First-principles data

[DFT-r2SCAN] WAs6O12 [#148]: V/N = 18.0 Å^3/atom
[DFT-r2SCAN] Hf6NTe2 [#18], NM calculation: V/N = 22.3 Å^3/atom
[DFT-r2SCAN] cubic K2Sn2O3: V/N = 20.9 Å^3/atom [measured: K2Sn2O3 (R-3m): volume 21.28 Å³/atom (diffraction)]
[DFT-r2SCAN] SrCa2Te2I2 [#166]: V/N = 38.5 Å^3/atom
[DFT-r2SCAN] Sc3C2 [#12]: V/N = 15.8 Å^3/atom
[r²SCAN+rVV10] Be2C [Fm-3m]: V/N = 6.8 Å^3/atom [measured: volume 6.77 Å³/atom (diffraction)]
[DFT-PBEsol] CsTlCaSi4O10 [#2]: V/N = 16.4 Å^3/atom
[r²SCAN+rVV10] PbBiScO6 [P42nm]: V/N = 13.2 Å^3/atom
[DFT-r2SCAN] Ti2Os [#139]: V/N = 15.3 Å^3/atom
[r²SCAN0] Ba16CuHf3O24 [#2]: V/N = 17.9 Å^3/atom
[DFT-HSE06] LiGa2ZrTa3O13 [#4]: V/N = 11.0 Å^3/atom
[r²SCAN+rVV10] Ca3Pb4Se7 [#146]: V/N = 27.8 Å^3/atom
[HSEsol] KAgMgSnO4 [P21/c]: V/N = 13.0 Å^3/atom
[DFT-r2SCAN] Al2(CN2)3 [#12]: V/N = 10.6 Å^3/atom
[DFT-r2SCAN] HgBeF4 [#40]: V/N = 12.3 Å^3/atom
[DFT-r2SCAN] Ca6SiO8 [#225]: V/N = 13.5 Å^3/atom